* ordered Sr<sub>0.5</sub>Ca<sub>0.5</sub>Te<sub>2</sub> (P4/nbm), ε_[110] = +1.6%, uniaxial: HSE06 cell parameter a 6.997 Å, cell length c 8.202 Å, D<sub>calc</sub> 5.278 g/cm³, average nearest-neighbor distance ⟨d<sub>NN</sub>⟩ 2.978 Å, minimum first-shell distance around Ca 3.326 Å, longest Ca–X distance (X = first-shell neighbor) 3.347 Å
* ordered Sr<sub>0.5</sub>Ca<sub>0.5</sub>P<sub>2</sub> (C2), under an applied pressure of 2 GPa: r²SCAN cell parameter a 6.637 Å, lattice constant b 5.454 Å, cell length c 7.424 Å, D<sub>calc</sub> 3.240 g/cm³, average nearest-neighbor distance ⟨d<sub>NN</sub>⟩ 2.438 Å, minimum first-shell distance around Ca 2.839 Å
* Zr<sub>3</sub>Ti<sub>2</sub>VPd<sub>2</sub> (C2): r²SCAN cell parameter a 7.447 Å, lattice constant b 7.414 Å, cell length c 5.173 Å, D<sub>calc</sub> 7.364 g/cm³, average nearest-neighbor distance ⟨d<sub>NN</sub>⟩ 2.662 Å, cell angle beta (conventional cell) 90.75 deg
* MgHgZn2Te4 (Amm2), -2% biaxial strain in the (010) plane: HSE06 cell parameter a 4.375 Å, lattice constant b 9.050 Å, cell length c 12.49 Å, D<sub>calc</sub> 5.814 g/cm³, average nearest-neighbor distance ⟨d<sub>NN</sub>⟩ 2.686 Å, minimum first-shell distance around Mg 2.753 Å
* WSbBi (I4/mmm): r2SCAN+rVV10 cell parameter a 3.241 Å, cell length c 29.33 Å, D<sub>calc</sub> 11.09 g/cm³, average nearest-neighbor distance ⟨d<sub>NN</sub>⟩ 2.877 Å, minimum first-shell distance around Sb 2.939 Å, longest Sb–X distance (X = first-shell neighbor) 3.241 Å
* InCuFe2S4 (I-42m), +1.5% biaxial strain in the (001) plane: PBEsol cell parameter a 5.403 Å, cell length c 10.35 Å, D<sub>calc</sub> 4.598 g/cm³, average nearest-neighbor distance ⟨d<sub>NN</sub>⟩ 2.277 Å, minimum first-shell distance around Cu 2.269 Å, longest Cu–X distance (X = first-shell neighbor) 2.269 Å
* BaCo<sub>6</sub>Ni<sub>3</sub>As<sub>5</sub> (P6<sub>3</sub>/mmc): PBE cell parameter a 6.920 Å, cell length c 10.63 Å
* V5Te4 (I4/m): PBEsol cell parameter a 9.505 Å, cell length c 3.898 Å, D<sub>calc</sub> 7.215 g/cm³, average nearest-neighbor distance ⟨d<sub>NN</sub>⟩ 2.624 Å, minimum first-shell distance around Te 2.737 Å, longest Te–X distance (X = first-shell neighbor) 2.806 Å
* Mg<sub>3</sub>Nb<sub>6</sub>O<sub>11</sub> (P-3m1), (0001) plane strained biaxially by -0.75%: HSE06 cell parameter a 5.979 Å, cell length c 7.481 Å, D<sub>calc</sub> 5.782 g/cm³, average nearest-neighbor distance ⟨d<sub>NN</sub>⟩ 2.029 Å, minimum first-shell distance around O 1.966 Å, longest O–X distance (X = first-shell neighbor) 2.205 Å; vs experimental value: unstrained Mg3Nb6O11 (P-3m1): a = 6.042, c = 7.468 Å (diffraction)
* C<sub>14</sub>H<sub>12</sub>O<sub>8</sub>S<sub>4</sub> (P-1), (001) plane strained biaxially by +1%: HSE06+D3 cell parameter a 6.909 Å, lattice constant b 8.045 Å, cell length c 8.406 Å, D<sub>calc</sub> 1.639 g/cm³, average nearest-neighbor distance ⟨d<sub>NN</sub>⟩ 1.247 Å, minimum first-shell distance around C 1.087 Å; vs experimental value: C14H12O8S4 (P-1): a = 6.867, b = 7.878, c = 8.434 Å (single crystal, 100 K, single-crystal X-ray diffraction, on the paper's own axes)
* Al5N2P2Sb (I-4m2): r²SCAN cell parameter a 3.577 Å, cell length c 26.42 Å, D<sub>calc</sub> 3.406 g/cm³, average nearest-neighbor distance ⟨d<sub>NN</sub>⟩ 2.144 Å
* MnCoFe2 (P4/mmm), +1.5% uniaxial strain along [001]: PBEsol cell parameter a 2.750 Å, cell length c 5.727 Å, D<sub>calc</sub> 8.648 g/cm³, average nearest-neighbor distance ⟨d<sub>NN</sub>⟩ 2.413 Å, minimum first-shell distance around Co 2.419 Å, longest Co–X distance (X = first-shell neighbor) 2.419 Å
* ordered Nb<sub>2</sub>W<sub>2.5</sub>Mo<sub>0.5</sub> (P4/mmm): r²SCAN cell parameter a 3.213 Å, cell length c 16.11 Å, D<sub>calc</sub> 13.85 g/cm³, average nearest-neighbor distance ⟨d<sub>NN</sub>⟩ 2.776 Å, minimum first-shell distance around W 2.752 Å, longest W–X distance (X = first-shell neighbor) 3.248 Å
* PdO<sub>2</sub>F<sub>5</sub> (P1), under an applied pressure of 0.5 GPa: r2SCAN+D3(BJ) cell parameter a 3.973 Å, lattice constant b 4.738 Å, cell length c 6.160 Å, D<sub>calc</sub> 4.017 g/cm³, average nearest-neighbor distance ⟨d<sub>NN</sub>⟩ 1.730 Å, volume change -1.437 %
* HfTiNbSn (P4mm): r²SCAN cell parameter a 3.515 Å, cell length c 6.317 Å, D<sub>calc</sub> 9.320 g/cm³, average nearest-neighbor distance ⟨d<sub>NN</sub>⟩ 2.904 Å, minimum first-shell distance around Sn 2.944 Å, longest Sn–X distance (X = first-shell neighbor) 3.515 Å
* Cr<sub>4</sub>Fe<sub>2</sub>AlGa (Pmmn), (010) plane strained biaxially by -2%: r²SCAN cell parameter a 2.800 Å, lattice constant b 3.943 Å, cell length c 16.02 Å, D<sub>calc</sub> 7.817 g/cm³, average nearest-neighbor distance ⟨d<sub>NN</sub>⟩ 2.393 Å, minimum first-shell distance around Ga 2.418 Å
* HfSn3SSe7 (P3m1): r2SCAN+D3(BJ) cell parameter a 3.785 Å, cell length c 24.77 Å, D<sub>calc</sub> 6.047 g/cm³, average nearest-neighbor distance ⟨d<sub>NN</sub>⟩ 2.678 Å
* Cs2ScI5 (P4/mmm), -0.75% uniaxial strain along [001]: HSE06 cell parameter a 8.479 Å, cell length c 5.736 Å, D<sub>calc</sub> 3.807 g/cm³, average nearest-neighbor distance ⟨d<sub>NN</sub>⟩ 3.192 Å, minimum first-shell distance around I 2.868 Å, longest I–X distance (X = first-shell neighbor) 2.874 Å
* In2Ga2PAs3 (Cmm2): HSE06 cell parameter a 8.225 Å, lattice constant b 8.249 Å, cell length c 5.870 Å, D<sub>calc</sub> 5.210 g/cm³, average nearest-neighbor distance ⟨d<sub>NN</sub>⟩ 2.476 Å
* Cu<sub>2</sub>Ni<sub>3</sub>Sn<sub>2</sub> (C2/m): r²SCAN cell parameter a 11.39 Å, lattice constant b 4.027 Å, cell length c 4.889 Å, D<sub>calc</sub> 8.175 g/cm³, average nearest-neighbor distance ⟨d<sub>NN</sub>⟩ 2.440 Å, cell angle beta (conventional cell) 101.6 deg
* GaAl<sub>3</sub>N<sub>2</sub>As<sub>2</sub> (Cm), (010) plane strained biaxially by -0.5%: r²SCAN cell parameter a 12.88 Å, lattice constant b 3.566 Å, cell length c 6.106 Å, D<sub>calc</sub> 4.376 g/cm³, average nearest-neighbor distance ⟨d<sub>NN</sub>⟩ 2.072 Å, minimum first-shell distance around N 1.967 Å
* thoreaulite (Ta<sub>2</sub>SnO<sub>6</sub>), ε_[010] = -1%, uniaxial: HSE06 cell parameter a 17.33 Å, lattice constant b 4.817 Å, cell length c 5.588 Å, D<sub>calc</sub> 8.214 g/cm³, average nearest-neighbor distance ⟨d<sub>NN</sub>⟩ 1.928 Å, minimum first-shell distance around Ta 1.866 Å
* Y<sub>3</sub>Rh<sub>2</sub>PdIn<sub>3</sub> (P-62m): r²SCAN cell parameter a 7.538 Å, cell length c 3.904 Å, D<sub>calc</sub> 7.981 g/cm³, average nearest-neighbor distance ⟨d<sub>NN</sub>⟩ 2.855 Å
* Fe<sub>2</sub>PdPtTe<sub>8</sub> (C2/m): PBEsol cell parameter a 10.59 Å, lattice constant b 7.684 Å, cell length c 8.517 Å, D<sub>calc</sub> 8.650 g/cm³, average nearest-neighbor distance ⟨d<sub>NN</sub>⟩ 2.556 Å, cell angle beta (conventional cell) 127.4 deg